DFT results

r²SCAN+rVV10 predicts that ZrGeTe (I4/mmm, tetragonal) has an enthalpy of formation of -0.83 eV/atom. r²SCAN+rVV10 gives K2PtF6 (Fm-3m) an enthalpy of formation of -2.39 eV/atom. When K2PtF6 (P-3m1) is measured, the formation enthalpy is -2055 kJ/mol (at 298 K, by solution calorimetry). r2SCAN meta-GGA predicts that Y2TlF7 (Cmmm, orthorhombic) has an enthalpy of formation of -3.94 eV/atom. r²SCAN+rVV10 gives AlPtTiLi (F-43m, cubic) an enthalpy of formation of -0.90 eV/atom.